Calculated properties

* Th in Fm-3m, spin-orbit: if heavy: the Boltzmann equation for a metal (r²SCAN, scaled by Ziman's formula, with PBEsol's spin-orbit correction) electron-phonon resistivity at 77 K in the Ziman approximation 3.08 micro-ohm cm
* LaHg2 in P6/mmm: r²SCAN density 11.26 g cm⁻³, decomposition energy (negative if stable) -23 meV atom⁻¹, cohesive energy per atom 2.20 eV/atom, total density of states (TDOS) at E_F 0.70 per eV per atom
* Mo2N in I41/amd: r²SCAN average volume per atom 12.0 Å^3/atom [experiment: volume = 11.76 Å³/atom (diffraction)]
* Y3SiO in Pnma: r²SCAN (remark: the magnetic order is undecided) maximum magnetic moment on an individual atom 0.13 Bohr magnetons, saturation magnetic polarisation J_s 0.11 T, unsigned degree of spin polarisation at E_F 24 %
* ZrIr in Cmcm, (101) surface: r²SCAN work function 3.89 eV
* CsYCdSe3 in Cmcm: r²SCAN+rVV10 net spin moment 0.00 μ_B/atom
* NbMo5 in Cmmm: r²SCAN+rVV10 density 9.99 g cm⁻³, decomposition energy (negative if stable) 0 meV atom⁻¹, cohesive energy per atom 6.19 eV/atom, total density of states (TDOS) at E_F 0.48 per eV per atom
* FeSbTe in P21/c: rev-vdW-DF2 net spin moment 0.00 μ_B/atom
* B2 TiRu: r²SCAN net spin moment 0.00 μ_B/atom
* chalcopyrite MgGeP2: r²SCAN E_f -0.40 eV/atom
* ZnInAsTe in R3m: HSEsol, of the electrons alone, at long wavelengths birefringence δ 0.036, optical refractive index 3.083
* ZnGaON in Pmc21: HSE06 min[E_CB2(k) − E_CB1(k)] for k near the CBM (HSE06, up to 5 eV) 2.75 eV
* double perovskite Sr2CuTeO6, (1 0 1) slab: r²SCAN (remark: perhaps lowered by a distortion) specific surface energy 1.34 J/m2
* Rb2Pb2Pt2O7 in P-1: HSE06 computed minimum direct band gap 2.76 eV, density 8.12 g cm⁻³, decomposition energy (negative if stable) -1 meV atom⁻¹
* TbMnSi in P4/nmm, (1 0 3) slab: r²SCAN specific surface energy 1.59 J/m2
* LuMgCrS4 in Imma: Boltzmann equation in r²SCAN (remark: without scattering by spins) ratio of maximum to minimum directional lattice thermal conductivity at 300 K from the Boltzmann transport equation with the r2SCAN functional 1.31, κ_lat along the lowest-conductivity axis (T = 300 K, BTE, r²SCAN) 8.08 W m-1 K-1, r2SCAN direction-averaged lattice thermal conductivity κ_L at 300 K 9.37 W m-1 K-1
* ordered Cu2Sn0.5Ge0.5 in P-6m2: r²SCAN net spin moment 0.00 μ_B/atom
* Tb2Co3Ge5 in Ibam: PBEsol density 9.05 g cm⁻³, decomposition energy (negative if stable) -19 meV atom⁻¹, total density of states (TDOS) at E_F 0.56 per eV per atom
* BaSb2O6 in P-31m, temperature: 300: Boltzmann equation in PBEsol average phonon thermal conductivity at 300 K from Boltzmann transport with the PBEsol functional 7.17 W m-1 K-1, lowest directional κ_L at 300 K from the PBEsol phonon Boltzmann transport equation 3.56 W m-1 K-1, max/min anisotropy ratio of κ_lat at 300 K from Boltzmann transport calculations using the PBEsol functional 2.52, PBEsol-BTE average phonon linewidth normalized by frequency at 300 K 1.04 %, ratio of off-diagonal to total phonon thermal conductivity at 300 K in a PBEsol BTE calculation 2.85 %
* Bi2Ge2S5 in P-3m1, (0001) slab: r²SCAN+rVV10 valence band maximum below the vacuum level 5.90 eV
* Ba2NdAlO5 in P21: r²SCAN G 41 GPa, E-modulus 102 GPa
* Nb2BC in Cmcm: r²SCAN principal plasma energy ratio ħω_p,mid/ħω_p,max 0.97, flat-surface solar absorptance 45 %, visible light transmittance of a film 200 nm thick 0.00 %, −ε′/ε″ (555 nm) 0.00, reflectivity at 555 nm 50 %, variation of reflectance R with polarisation at 555 nm 12 points
* AgSnSe2 in R-3m: G0W0 from r²SCAN hot-electron lifetime at 2 eV (G0W0) 19.5 fs, mean free path for inelastic scattering of 2 eV electrons at the G0W0 level 13.4 nm, mean free path for inelastic scattering of 5 eV electrons at the G0W0 level 1.9 nm, quasihole lifetime at 2 eV from one-shot GW 6.6 fs, inelastic mean free path (IMFP) of 2 eV holes from G₀W₀ 4.4 nm
* Ca2Ga2O5 in Pbca: r²SCAN E_f -2.64 eV/atom